DFT results

Measurements on unstrained BiNa3O4 (monoclinic, P2/c) find a band gap of 2.61 eV (powder).
Q: What does GGA-PBE give for BiNa3O4 [Cmmm, no. 65] (-2.4% biaxial strain parallel to (001))?
A: The theoretical bandgap is 0.82 eV.

When Ga0.75Al0.25As (alloy, F-43m) is measured, the band gap is 1.81 eV (film, 300 K, direct, reflectivity).
Task: estimate the PBE0+D4 result for AlGa3As4 [P-4m2, no. 115] (+2% biaxial strain parallel to (001)).
Answer: theoretical bandgap 1.86 eV